With GGA-PBE, we obtain for a neutral H interstitial in M'-YTaO4 (P2/c) (24-atom cell) a largest shift of a host atom of 0.238 Å.
Calculations on SnPb₃O₄ (P4mm) with LDA+U yield a computed widest gap near the Fermi level of 0.951 eV and a computed gap between filled and empty levels of 0.951 eV.
With HSE06@PBE, we obtain for the GaYO₃ (001) surface (C2/m) (6.0 Å film) a computed smallest direct gap of 3.821 eV.
With GGA-PBEsol, we obtain for the β-Sn (110) surface (I4₁/amd) (10.5 Å film) (remark: doubtful: it includes the strain energy of another functional's geometry) a surface energy of 0.59 J/m². Experimentally, Sn (I41/amd) has a mean surface energy of 0.673 J/m² (at melting point, in vacuum, zero creep).
With r2SCAN+D4, we obtain for the B3 BeTe (110) surface (9.9 Å film) a computed band gap of 1.98 eV. In the lab, bulk BeTe (zinc blende, F-43m) shows a band gap of 2.8 eV (300 K, indirect, optical reflection).
With GGA-PBEsol, we obtain for β-Sn-type InSb a lattice constant a of 5.805 Å, a lattice constant c of 3.171 Å, a density of 7.354 g/cm³, a mean distance to the nearest neighbour of 3.009 Å and a shortest distance between two atoms of 3.009 Å. In the lab, InSb (zincblende, F-43m) shows a density of 5.74 g/cm³ (solid at the melting point).
With r²SCAN, we obtain for the ZrO₂ (001) surface (Pnma) (4.8 Å film) a computed smallest direct gap of 3.869 eV. Experiment gives bulk ZrO2 (monoclinic, P21/c) a smallest direct gap of 5.3 eV (electron energy loss spectroscopy).
Calculations on the SnCu₂Au (100) surface (Ama2) (6.7 Å film) with PW91 (remark: doubtful: it includes the strain energy of another functional's geometry) yield a surface energy of 0.97 J/m².
Calculations on ZnCd₂MgS₄ (Cm) with GGA-PBEsol yield a formation energy of -0.85 eV per atom.
With GGA-PBEsol, we obtain for the Al₆Ni₂TaTi₃ (100) surface (P2/m) (6.7 Å film) a mean distance to the nearest neighbour of 2.544 Å, a distance between the film's outermost nuclei of 4.977 Å and a shortest distance between two atoms of 2.372 Å.
With r²SCAN, we obtain for S at the N position (S_{N}) (site 3 of 3) in ordered Sc₀.₈In₀.₂N (R3̄m) (1 in 15) a lattice constant a of 3.252 Å, a lattice constant c of 39.71 Å, a mean distance from the doped site to its 6 nearest neighbours of 2.504 Å and a change in volume per atom of 3.503 %.
With r²SCAN, we obtain for a neutral Te-site vacancy (V_{Te}) (next to 3 Bi) in a sheet of Bi₂MnTe₄ (28-atom cell) a net spin moment of the cell of 20 μB and a largest spin moment on one atom of 4.229 μB.
With SevenNet-l3i5 (machine-learned potential), we obtain for Ni₃Fe₅B₄ (Pm) a shear modulus (Hill average) of 92.84 GPa, a Young's modulus (Hill average) of 241.6 GPa, a highest zone-centre vibration of the computed cell of 544.8 cm⁻¹ and an energy of mixing from Ni2B and Fe2B in the I4/mcm structure of 66.28 meV/atom.
With GGA-PBEsol, we obtain for diamond cubic Si a bulk modulus of 94 GPa. Experiment gives it a bulk modulus of 98 GPa (isothermal).
With GGA-PBEsol, we obtain for the PaSb₂ (100) surface (P4/nmm) (10.7 Å film) a work function of 4.09 eV.
Calculations on the ordered Ga₀.₅Al₀.₅N (112̄0) surface (P3m1) (7.9 Å film) with GGA-PBEsol yield a computed band gap of 2.15 eV.
Calculations on the AlInO₃ (112̄0) surface (R3c) (7.8 Å film) with MACE-MPA-0 (machine-learned potential) yield a surface energy of 1.22 J/m².
Calculations on a thin film exposing the (101) face of CuO (about 8 Å thick, with Se for the outermost O) with GGA-PBEsol yield a magnetic moment of 0.04 μB per atom.
Calculations on the full-Heusler Pd₂LiGe (110) surface (4.2 Å film) with r²SCAN yield a mean distance to the nearest neighbour of 2.600 Å, a distance between the film's outermost nuclei of 3.154 Å and a shortest distance between two atoms of 2.537 Å.
Calculations on Ag₂SrSi₂ (I4/mmm) with r²SCAN yield a density of states within about 0.4 eV of the Fermi level of 0.290 states/eV per atom.
With GGA-PBEsol, we obtain for the (110) facet of coloradoite (HgTe) (13.8 Å film) a surface energy of 0.18 J/m².
Calculations on a neutral P-site vacancy (V_{P}) (site 1 of 3) in ordered AlP₀.₇₅As₀.₂₅ (Pm) (32-atom cell, from the pure elements) with DFT-LDA (remark: doubtful: it includes the strain energy of another functional's geometry) yield a formation energy of 4.53 eV.
With GGA-PBEsol, we obtain for CrNaSe₂ (R3̄m) a lattice constant a of 3.717 Å, a lattice constant c of 20.21 Å, a density of 4.797 g/cm³, a mean distance to the nearest neighbour of 2.636 Å and a shortest distance between two atoms of 2.530 Å. In experiments on it, a = 3.708 Å (α-NaFeO2 type, hexagonal axes).
Calculations on Co₃Fe (C2/c) with MEAM (force field) (remark: without LO-TO splitting) yield a highest zone-center phonon of 298 cm⁻¹.
Calculations on the rock-salt NaBr (110) surface (Fm3̄m) (6.4 Å film) with PBE+D4 yield an ionization energy of 5.75 eV.
Calculations on the ZnAgPt₂ (110) surface (P4/mmm) (6.1 Å film) with GGA-PBEsol yield a density of states within about 0.2 eV of the Fermi level of 0.576 states/eV per atom.
Calculations on Sn at the P position (Sn_{P}) in InBNP (P3m1) (11.1% Sn) with GGA-PBEsol yield a lattice constant a of 3.359 Å, a lattice constant c of 5.740 Å, a mean distance from the doped site to its 3 nearest neighbours of 2.288 Å and a change in volume per atom of 2.258 %.
Calculations on the InTlK₂ (110) surface (F4̄3m) (5.8 Å film) with GGA-PBEsol yield an electron affinity of 0.92 eV.
With GGA-PBE, we obtain for a neutral Zn interstitial (Znᵢ) in ZnCdSSe (Cm) (36-atom cell, from the pure elements) a formation energy of 1.91 eV.
Calculations on an atomically thin sheet of alpha-SnO (P4/nmm) (5 layers) with DFT-LDA yield an electron affinity of 4.28 eV. In experiments on SnO (P4/nmm), the electron affinity is 3.8 eV (printed film about 4 nm thick, UPS).
With r²SCAN, we obtain for the Mo (111) surface (Im3̄m) (6.3 Å film) a surface energy of 3.37 J/m². As measured, Mo (Im-3m) has a mean surface energy of 3 J/m².
Calculations on the Sn₄Cu (110) surface (Ccce) (8.3 Å film) with r²SCAN (remark: doubtful: it includes the strain energy of another functional's geometry) yield a surface energy of 0.40 J/m².